{"formula": "SnHfPbBaO6", "sg": "I-4, No. 82", "xc": "SevenNet-0 (machine-learned potential)", "mean atomic volume [Å³/atom]": 14.4}
{"formula": "CaBaF4", "sg": "R-3m, No. 166", "xc": "PET-MAD-S 1.6+D3(BJ) (machine-learned potential)", "mean atomic volume [Å³/atom]": 16.4}
{"formula": "CdMgTeS", "sg": "Cm, No. 8", "xc": "DFT-PBE", "mean atomic volume [Å³/atom]": 29.5}
{"formula": "LiI", "sg": "Fm-3m", "xc": "PET-OMAD-S (machine-learned potential)", "mean atomic volume [Å³/atom]": 25.7, "lab value": "volume = 27.00 Å³/atom (diffraction)"}
{"formula": "Bi3SbSTe5", "sg": "P1", "xc": "PET-OMat-S+D3(BJ) (machine-learned potential)", "mean atomic volume [Å³/atom]": 32.3}
{"formula": "MnTiSrBaO6", "sg": "Pmmm, No. 47", "xc": "DFT-PBEsol", "mean atomic volume [Å³/atom]": 11.7}
{"formula": "rutile-type vanadium difluoride", "xc": "DFT-PBE", "mean atomic volume [Å³/atom]": 12.8, "lab value": "volume = 12.44 Å³/atom (diffraction)"}
{"formula": "rock-salt SrTe", "sg": "Fm-3m", "xc": "MACE-MPA-0+D3(BJ) (machine-learned potential)", "mean atomic volume [Å³/atom]": 36.3}